Calculated properties

Task: estimate the HSE06 result for KCu₂ScB₂S₆ (space group P6₃/m, No. 176).
Answer: high-frequency dielectric constant 4.58, lowest optical phonon frequency ω_opt(Γ) 18 1/cm and highest Γ-point phonon frequency including LO–TO splitting 886 1/cm

Task: estimate the r2SCAN result for PdSn₄ (010) (space group Ccce, No. 68).
Answer: workfunction 4.2 eV

Q: What does DD-r2SCANH give for CaAlB3O7 (space group Pc)?
A: The calculated energy gap is 9.5 eV.

Task: estimate the r2SCAN result for cubic BaSnO₃.
Answer: electronic contribution to the dielectric constant from r2SCAN 4.35
Measurements on it find an electronic permittivity of 4.3 (cubic perovskite, single crystal, 300 K, spectroscopic ellipsometry).

Task: estimate the r2SCAN+rVV10 result for Li₂BeSnTe₄ (space group Pm, No. 6).
Answer: shear modulus G 8 GPa and E-modulus 23 GPa

Q: What does r2SCAN give for V₉CN₈ (space group P6̄m2, No. 187)?
A: The average volume per atom is 9 Å3/atom.

Task: estimate the r2SCAN+rVV10 result for Sn₂SiS₄ (100) (space group P2₁, No. 4).
Answer: γ_surf 0.3 J m-2

Task: estimate the r2SCAN result for CoBO₃ (010) (space group Ama2, No. 40).
Answer: γ_surf 0.9 J m-2

Task: estimate the r2SCAN, intrinsic part, bands filled at 300 K result for Hf2BiS (space group P63/mmc).
Answer: spin Hall conductivity (r2SCAN) -321 ħ/e S/cm and σSH (r2SCAN, spin ∥ spin current) 130 ħ/e S/cm

Q: What does AMSET without the carriers' screening of phonons (r2SCAN's bands fitted to HSE06's, with spin-orbit coupling) give for AgGa₅S₈ (space group P4̄2m, No. 111)?
A: The relative contribution of polar optical phonons to hole scattering in the pure crystal at 600 K is 89 %, the thermoelectric power factor (PF) anisotropy ratio, best/worst axis, with hole doping optimized for the best axis (AMSET, T = 600 K) is 133.7, the (S²σ)_max for hole doping along the highest-PF axis (AMSET, T = 600 K) is 12.9 μW/(cm K²), the p-type conductivity at p = 10¹⁹ cm⁻³ and 600 K (AMSET) is 5 S/cm and the hole drift mobility μ computed using AMSET at a carrier density of 10¹⁹ cm⁻³ and 600 K is 3 cm²/Vs.

Task: estimate the PBE0 result for BaSr₇Ga₄Nb₄O₂₄ (space group P4̄, No. 81) (remark: without LO-TO splitting).
Answer: maximum zone-center phonon frequency (no LO-TO splitting) 850 1/cm

Task: estimate the HSE06 result for BaNiO₃ (space group P6₃cm, No. 185) (temperature: 300).
Answer: isotropic average of κl at room temperature in the absence of isotopic disorder (HSE06 Boltzmann transport calculation) 15.84 W/(m·K), fractional four-phonon scattering rate Γ4/Γ_tot of heat-carrying phonons at room temperature from the HSE06 Boltzmann transport equation (BTE) 8.4 % and phonon mean free path at which the normalized cumulative κL reaches 0.5 (BTE with HSE06, T = 300 K) 17.2 nm

Q: What does r2SCAN give for NaCa₃Gd₄Ti₃Ta₄NbO₂₈ (space group P1, No. 1)?
A: The bulk modulus K is 168 GPa.

Task: estimate the r2SCAN result for Li₂Si₂O₅ (space group P2₁/c, No. 14).
Answer: bulk modulus K 57 GPa

Task: estimate the r2SCAN result for Mg₅ZnSn₆Sb₁₂ (31̄1) (space group P1, No. 1).
Answer: γ_surf 0.5 J m-2

Q: What does r2SCAN, with HSE06's ε∞ give for GdAgTi2O6 (space group Cmc21)?
A: The highest Γ-point phonon frequency including LO–TO splitting is 849 1/cm.